InBPSb (space group R3m) was studied in DFT-PBE, where its ΔEf equals 0.12 eV atom⁻¹.
PtTiSiP (space group P4/nmm) was studied in MACE-MPA-0 (machine-learned potential), where its ΔEf equals -0.54 eV atom⁻¹.
Within DFT-PBE, Al₂InAs₂P (space group P3m1) (remark: doubtful: it includes the strain energy of another functional's geometry) is found to have a ΔEf of -0.39 eV atom⁻¹.
Within DFT-r2SCAN, cubic potassium chlorostannate is found to have a ΔEf of -1.70 eV atom⁻¹. Experiment gives it a formation enthalpy of -1482 kJ/mol (powder, 298 K, experimental value quoted from the HSC Chemistry 8 database).
Within DFT-r2SCAN, CrSe₂O₆ (space group P2₁/c) (remark: doubtful: it includes the strain energy of another functional's geometry) is found to have a ΔEf of -1.22 eV atom⁻¹.
TiZrS3O (space group Amm2) was studied in DFT-PBE, where its ΔEf equals -1.68 eV atom⁻¹.
Al₂Sc₂YN₅ (space group R3m) was studied in MACE-MPA-0 (machine-learned potential), where its ΔEf equals -1.48 eV atom⁻¹.
Within PBE+D3(BJ), ordered In₀.₇₅Ga₀.₁₂₅Al₀.₁₂₅N (space group P3m1) (remark: doubtful: it includes the strain energy of another functional's geometry) is found to have a ΔEf of -0.19 eV atom⁻¹.
Within DFT-PBEsol, HfTaCN (space group Pmm2) (remark: doubtful: it includes the strain energy of another functional's geometry) is found to have a ΔEf of -0.95 eV atom⁻¹.
A two-dimensional crystal of cadmium diiodide was studied in PBEsol+D3(BJ), where its ΔEf equals -0.83 eV atom⁻¹.
Na2TaNbO6 (space group Fm-3m) was studied in LAK, where its ΔEf equals -2.90 eV atom⁻¹.
LaLi₃ (space group Fm3̄m) was studied in DFT-r2SCAN, where its ΔEf equals 0.19 eV atom⁻¹.